| compound | space group | case | functional | theoretical energy band gap [eV] | lab value |
|---|---|---|---|---|---|
| 1T-tantalum disulfide | - | ultrathin sheet, 3-layer-thick film | rVV10 | 0.0 | - |
| La3YAl4O12 | Im-3m | - | PBEsol | 3.3 | - |
| WC-type niobium nitride | - | - | r2SCAN+SOC | 0.0 | NbN (Fm-3m): band gap 0 eV (a metal, no gap) |
| MgCdZn3S5 (11-20) surface | R3m | 5.8 Å thick | r²SCAN | 3.1 | - |
| AgSc | - | film, in (110) orientation,, ≈7-Å-thick layer | r²SCAN | 0.0 | - |
| boron nitride | P-6m2 | ultrathin sheet, 3-layer-thick film | LDA | 4.2 | BN (P-6m2): optical gap 5.83 eV (film, 1 layer, UV-vis absorption) |
| In2AlP2As | Cm | - | HSE06@PBE | 1.4 | - |
| wurtzite gallium phosphide | P63mc | - | rSCAN | 1.7 | GaP (P63mc): band gap 2.19 eV (nanostructure, film, 10 K, photoluminescence excitation) |
| SiO2 | I-4 | - | PBE | 6.2 | SiO2 (phase not stated): band gap 9.0 eV (300 K) |
| AuBr | P42/ncm | sheet, 1 layer | HSE06@PBE | 2.9 | - |
| β-copper(I) chloride (10-10) surface | - | 6.6 Å thick | vdW-DF | 1.5 | bulk CuCl (γ): band gap 3.4 eV (direct) |
| Sn3GeSe8 | P-3m1 | ultrathin sheet, 1 monolayer | HSE03 | 0.9 | - |